Sb1 Se5 Ta1 [I4mm] by PBE → mean density of states in a window of roughly ±0.2 eV centred on E_F 0.449 states/eV per atom
Bi2 Co1 Hf6 [P-62m], ε_biax = -1.5% in the (0001) plane by PBE → lattice parameter along the a axis 7.746 Å, cell length c 3.683 Å, density 13.43 g cm⁻³, mean nearest-neighbour (NN) spacing 2.823 Å, distance from hafnium to the closest atom in its first coordination shell 2.586 Å, d_max from Hf to its first coordination shell 3.683 Å [experiment: unstrained Bi2 Co1 Hf6 (P-62m): a = 7.778, c = 3.626 Å (polycrystal, powder XRD)]